| Crystal | Space group | System | measured | Theory | Volume [Å³/atom] |
|---|---|---|---|---|---|
| NaLaZr2O6 | Imm2 | +3.6% biaxial strain in the (001) plane | - | SevenNet-0 (machine-learned potential) | 14.5 |
| Pt2Mo | Immm | biaxially strained by +2.4% in the (001) plane | unstrained Pt2Mo (Immm): volume 14.77 Å³/atom (diffraction) | MEAM (force field) | 15.3 |